Simulation summary

ScGaO3 (R32)
functional: MS2
remark: doubtful: it includes the strain energy of another functional's geometry
E<sub>form</sub>: -2.82 eV atom⁻¹

PbGeSSe (100) surface (Pmn2<sub>1</sub>), 4.1 Å thick layer
functional: revTPSS
VBM depth below vacuum: 4.75 eV

ordered Cd<sub>0.5</sub>Mg<sub>0.5</sub>Cl<sub>2</sub> (C2/m), 2D form, 1L nanosheet
functional: PBE0
EA: 2.87 eV

WVTaN<sub>3</sub> (P-6), substitutional niobium impurity at the tantalum site (Nb<sub>Ta</sub>), Nb doping level: 25%
functional: LDA+SOC
mean density of states in a window of roughly ±0.4 eV centred on E<sub>F</sub>: 0.577 states/eV per atom

ordered Zr<sub>0.5</sub>Ti<sub>0.5</sub>Se<sub>0.5</sub>S<sub>2.5</sub>, 2D form
functional: HSEsol
remark: doubtful
VBM depth below vacuum: 6.31 eV

AuCsICl<sub>2</sub> (Fmmm)
functional: PBEsol
density: 5.220 g cm⁻³
mean nearest-neighbour distance: 2.732 angstrom
lattice parameter a: 10.98 angstrom
lattice parameter b: 11.00 angstrom
unit-cell edge length c: 11.12 angstrom
average nearest-neighbor distance for chlorine atoms: 2.332 angstrom

NiMg<sub>3</sub>O<sub>4</sub> (Pm-3m)
functional: PBEsol
remark: not the ground state
net magnetization: 0.00 Bohr magnetons per atom

TiSnTeSSe2, sheet
functional: HSE06
remark: doubtful: the step to a band edge, which was taken from another method's bands, may not hold here
EA: 5.64 eV

GaTlSSe (P3m1)
functional: PBE+D3
theoretical energy gap between occupied and unoccupied states: 0.000 eV

ordered ZnS<sub>0.2</sub>Te<sub>0.8</sub> (R3m), substitutional antimony impurity at the zinc site (Sb<sub>Zn</sub>) (site 2 of 5), sublattice concentration 1/20
functional: PET-OMat-S (machine-learned potential)
substitution energy: 1.71 eV

ordered Mg<sub>0.5</sub>Cd<sub>0.5</sub>F<sub>2</sub> (Cmmm), neutral fluorine vacancy (V<sub>F</sub>) (4-fold site), in-plane biaxial strain of +1.5%, (010)-oriented ({110} in the tetragonal setting), supercell size 24 atoms, elemental reference states
functional: PBE+D3
remark: doubtful: it includes the strain energy of another functional's geometry
formation enthalpy: 5.30 eV

ordered In<sub>0.5</sub>Ga<sub>0.5</sub>S<sub>0.5</sub>Se<sub>0.5</sub> (P3m1), 2D form, 4-layer
functional: HSE06@PBE
theoretical direct gap E<sub>g</sub>,dir: 1.363 eV

ordered LiTa<sub>0.5</sub>Nb<sub>0.5</sub>O<sub>3</sub> (Fm-3m)
functional: MS2
theoretical band gap: 2.25 eV

ordered PbS<sub>0.5</sub>Se<sub>0.25</sub>Te<sub>0.25</sub> (R3m)
functional: PBE
E<sub>form</sub>: -0.51 eV atom⁻¹

AlBP<sub>2</sub> (11-20) surface (P3m1), 10.5 Å thick layer
functional: PBE
remark: doubtful: it includes the strain energy of another functional's geometry
surface energy per unit area: 0.44 J/m²

MoSSe (P6<sub>3</sub>mc), 2D form, 1L nanosheet
functional: r2SCAN
remark: doubtful
VBM depth below vacuum: 6.22 eV

Ru<sub>2</sub>BiAsO<sub>6</sub> (R3), substitutional phosphorus impurity at the arsenic site (P<sub>As</sub>), sublattice concentration 1/4
functional: r2SCAN0
theoretical largest gap near E<sub>F</sub>: 1.841 eV
theoretical energy gap between occupied and unoccupied states: 0.910 eV

NiPtGeSi (010) surface (P2<sub>1</sub>/m), 5.4 Å thick layer
functional: PBE
mean nearest-neighbour distance: 2.327 angstrom
geometric slab thickness excluding atomic radii: 3.693 angstrom
min. internuclear distance: 2.237 angstrom

NiAs-type CuSn
functional: WC
remark: doubtful: it includes the strain energy of another functional's geometry
E<sub>form</sub>: 0.04 eV atom⁻¹

Al<sub>3</sub>CuNiPt (R3m), substitutional germanium impurity at the nickel site (Ge<sub>Ni</sub>), sublattice concentration 1/4
functional: optB86b-vdW
mean density of states in a window of roughly ±0.4 eV centred on E<sub>F</sub>: 0.439 states/eV per atom

ordered Sn<sub>0.5</sub>Ge<sub>0.25</sub>Si<sub>0.25</sub>O<sub>2</sub> (C2)
functional: r2SCAN
direction-averaged optical dielectric constant: 2.850
n<sub>∞</sub> (orientational average): 1.688

stishovite (SiO<sub>2</sub>), (110) slab, 5.9 Å thick layer
functional: r2SCAN
theoretical band gap: 5.08 eV
observed: bulk SiO2 (P42/mnm): optical gap = 8.75 eV (single crystal, 290 K, optical absorption threshold)

ordered Hf<sub>0.5</sub>Zr<sub>0.5</sub>O<sub>2</sub> (Pc), substitutional fluorine impurity at the oxygen site (F<sub>O</sub>) (site 4 of 4), F doping level: 12.5%
functional: PBE0
remark: doubtful
cell spin magnetic moment: 1 μB
maximum local spin moment: 0.291 μB

ReSTe (F-43m)
functional: PBE
volume: 22.0 Å³ per atom
observed: volume = 21.19 Å³/atom (diffraction)

WHfSTe3, Ta substituting for Hf in a sheet, 25% Ta
functional: PBE
remark: doubtful
E<sub>vac</sub> − E<sub>F</sub>: 4.82 eV

ordered Ge<sub>0.25</sub>Si<sub>0.75</sub>O<sub>2</sub> (P2/m)
functional: PBE
volume: 8.5 Å³ per atom

SnGeSi<sub>4</sub> (010) surface (Imm2), hydrogen-terminated film, 8.0 Å thick
functional: PBEsol
VBM depth below vacuum: 4.45 eV

MoGeSi (I4mm), substitutional copper impurity at the germanium site (Cu<sub>Ge</sub>), Cu doping level: 11.1%
functional: PBE
lattice parameter a: 3.259 angstrom
unit-cell edge length c: 8.146 angstrom
doped-site bond distance d<sub>avg</sub>, averaged over the 10 nearest neighbours: 2.658 angstrom
ΔV/V (per-atom volumes): -0.395 %

InGaSb2 (P3m1), (11-20) surface, 8.9 Å film
functional: PBE
VBM depth below vacuum: 4.73 eV

Hf<sub>3</sub>SSe<sub>5</sub> (Cm)
functional: PBE+D3(BJ)
volume: 23.9 Å³ per atom

Ir<sub>3</sub>RuO<sub>8</sub> (Cmmm)
functional: PBEsol
lowest Γ-point phonon frequency excluding acoustic modes (imaginary reported as negative): 173.6 cm-1

ordered Cs<sub>0.5</sub>Rb<sub>1.5</sub>LiInCl<sub>6</sub> (R3m)
functional: vdW-DF
CBM effective mass: 0.79 m_e